| crystal | symmetry | case | experimental value | functional | remark | result |
|---|---|---|---|---|---|---|
| InPO4 (indium orthophosphate) | I-4, no. 82 | - | - | MACE-MPA-0 (machine-learned potential) | without LO-TO splitting | top optical phonon 970 cm-1 |
| BeMgGeTe4 | I-4 | - | - | DFT (r2SCAN) | - | mean electron mass 0.35 m_e |
| MgS3Sr2 | P-3m1, no. 164 | - | - | vdW-DF-C09 | - | energy of formation -2.25 eV/atom |
| ZrCu2Sn | Fm-3m | - | - | PET-MAD-S 1.6 (machine-learned potential) | - | shear modulus (Hill average) 25.98 GPa; Young's modulus (Hill average) 72.67 GPa; elastic constant C11 140.7 GPa; elastic constant C12 108.8 GPa; elastic constant C44 36.04 GPa; Poisson's ratio (Hill average) 0.399 |
| Mg6O3SSe2 | P1, no. 1 | - | - | DFT (LDA) | - | volume 17.1 Å³/atom |
| Cr7Nb | I4/mmm, no. 139 | - | - | DFT (PBEsol) | - | density of states within about 0.2 eV of the Fermi level 0.653 states/eV per atom; shear modulus (Hill average) 108.5 GPa; Young's modulus (Hill average) 285.7 GPa; elastic constant C11 395.9 GPa; elastic constant C12 233.7 GPa; elastic constant C13 152.2 GPa |
| Ge2Nb2YZr | P4mm, no. 99 | - | - | DFT (r2SCAN) | - | density 7.106 g/cm³; mean distance to the nearest neighbour 2.814 Å; lattice constant a 3.937 Å; lattice constant c 7.706 Å; mean distance from the Zr site to its 13 nearest neighbours 3.231 Å |
| Ir2SnY | I4/mmm, no. 139 | - | - | DFT (LDA) | - | volume 17.5 Å³/atom |
| Na3NbS2Se2 | Fmm2, no. 42 | - | - | OFR2 | - | hole mass (harmonic mean over directions) 0.757 m_e |
| Ba5CaSr2Ta4O18 | P-6 | - | - | DFT (r2SCAN) | - | highest zone-centre vibration of the computed cell 821.4 cm⁻¹ |
| WMo2STe3Se2 | Cm | +1.5% biaxial strain in the (001) plane | - | r²SCAN+rVV10 | - | volume 23.7 Å³/atom |
| Br2ClHRb4 | P2/m, no. 10 | - | - | HSE06+BSE | - | binding energy of the lowest direct exciton 1.364 eV; energy of the lowest bright exciton 3.315 eV; refractive index at 589 nm with excitons 1.844 |
| O8Pb3Ta2 | R-3m, no. 166 | in the unit cell of Ba3Ta2O8 | - | mBEEF | - | calculated band gap 3.61 eV |
| trigonal lithium metaniobate | - | (0001) plane strained biaxially by +2% | - | BLYP | - | energy relative to the unstrained cell 5.282 meV/atom; mean in-plane stress, positive in tension 3.680 GPa |
| Ni2Si2Zr | I4/mmm, no. 139 | P = 5 GPa | Ni2Si2Zr (I4/mmm) at ambient pressure: a = 3.75, c = 9.68 Å (diffraction) | DFT (PBEsol) | - | lattice constant a 3.696 Å; lattice constant c 9.577 Å; density 6.722 g/cm³; mean distance to the nearest neighbour 2.355 Å; shortest distance from Si to its first shell of neighbours 2.230 Å; longest distance from Si to its first shell of neighbours 2.291 Å |
| B2HfTi | Amm2, no. 38 | - | - | DFT (PBEsol) | - | volume 11.6 Å³/atom |